r²SCAN+rVV10 gives BeSeO4·4H2O in Cmce a beryllium electric field gradient (V$_{zz}$) of 0.068 ×10²¹ V/m², an asymmetry parameter of the electric field gradient at Be of 0.73, a magnitude of the Be quadrupole coupling constant of 0.087 MHz, a max. NQR freq. (Be) of 0.047 MHz, a selenium electric field gradient (V$_{zz}$) of -1.03 ×10²¹ V/m² and an asymmetry parameter of the electric field gradient at Se of 0.64.
r²SCAN predicts that PtAu$_{8}$ intermetallic in I4/mmm, no. 139 (remark: elastically unstable) has a mass per unit volume of 18.8 g cm⁻³.
r²SCAN+U gives RbMgPuBr6 in P-31c a rubidium electric field gradient (V$_{zz}$) of -1.53 ×10²¹ V/m², an asymmetry parameter of the electric field gradient at Rb of 0.13, a magnitude of the Rb quadrupole coupling constant of 4.94 MHz, a max. NQR freq. (Rb) of 2.48 MHz, a magnesium electric field gradient (V$_{zz}$) of -0.106 ×10²¹ V/m² and an asymmetry parameter of the electric field gradient at Mg of 0.44.
r²SCAN+U+rVV10 gives RbKFe$_{2}$Br$_{8}$ (rubidium potassium iron bromide) in P-1, no. 2 an electron effective mass m* of 14.00 m₀.
r²SCAN+U+rVV10 gives LiTl$_{2}$CrBr$_{6}$ (lithium thallium chromium bromide) in P2$_{1}$/c, no. 14 a mean atomic volume of 27.3 A^3/atom.
HSE predicts that Na2LiInF6 in P21/c has a computed VBM–CBM gap of 7.68 eV.
r²SCAN+U shifted to the HSE06 gap predicts that NiCO$_{3}$ (nickelous carbonate) in Pnma, no. 62 has a refractive index in the long-wavelength limit of 1.80, an electronic dielectric constant of 3.23, a real refractive index (589 nm) of 1.82, a long-wavelength refractive-index anisotropy of 0.170, a birefringence at a wavelength of 589 nm of 0.183 and an Abbe number V$_{d}$ of 45. As measured, NiCO3 (R-3c) has a refractive index of 1.913 (powder, at 589 nm, in the basal plane, grain immersion in white light).
r²SCAN+U predicts that CuMg$_{2}$Ta$_{2}$O$_{8}$ (copper magnesium tantalum oxide) in C2/c, no. 15 has a formation enthalpy of -2.79 eV/atom.
r²SCAN shifted to the HSE06 gap predicts that Li$_{2}$PaO$_{3}$ (lithium protactinium oxide) in Cmmm, no. 65 has a refractive index in the long-wavelength limit of 1.95, an electronic dielectric constant of 3.81, a real refractive index (589 nm) of 2.12, a long-wavelength refractive-index anisotropy of 0.104, a birefringence at a wavelength of 589 nm of 0.076 and a direct absorption edge (α = 1 μm⁻¹) of 1.91 eV.
r²SCAN+rVV10 shifted to the HSE06 gap predicts that Li$_{2}$InGaSe$_{4}$ (lithium indium gallium selenide) in I-4, no. 82 has a refractive index in the long-wavelength limit of 2.33, an electronic dielectric constant of 5.45, a real refractive index (589 nm) of 2.48, a long-wavelength refractive-index anisotropy of 0.010, a birefringence at a wavelength of 589 nm of 0.021 and an Abbe number V$_{d}$ of 11.
r²SCAN gives GaAl$_{3}$P$_{4}$ (gallium aluminum phosphide) in P-43m, no. 215 a gallium electric field gradient (V$_{zz}$) of 0.00 ×10²¹ V/m², an aluminum electric field gradient (V$_{zz}$) of 0.00 ×10²¹ V/m², a phosphorus electric field gradient (V$_{zz}$) of 2.24 ×10²¹ V/m² and an asymmetry parameter of the electric field gradient at P of 0.00.
r²SCAN gives Sr3V2H2O5 in Immm an electron effective mass m* of 1.70 m₀.
r²SCAN predicts that Ti2SiN in P63/mmc has an electronic DOS at the Fermi energy of 0.32 per eV per atom.
r²SCAN+rVV10 shifted to the HSE06 gap gives C$_{8}$H$_{24}$Cl$_{4}$N$_{2}$Pb in Cmc2$_{1}$, no. 36 a refractive index along the a axis at 589 nm of 1.70, a n$_{b}$(589 nm) of 1.74 and a refractive index along the c axis at 589 nm of 1.74.
r²SCAN+rVV10 gives BaYAgTe$_{2}$Se in C2/m, no. 12 a stiffness matrix element C$_{11}$ of 62.2 GPa, a stiffness matrix element C$_{12}$ of 30.7 GPa, a stiffness matrix element C$_{13}$ of 25.1 GPa, a stiffness matrix element C$_{22}$ of 86.8 GPa, a stiffness matrix element C$_{23}$ of 19.2 GPa and a stiffness matrix element C$_{33}$ of 80.6 GPa.
r²SCAN+U predicts that NaNpW2O8 in I-4 has a formation enthalpy of -2.59 eV/atom.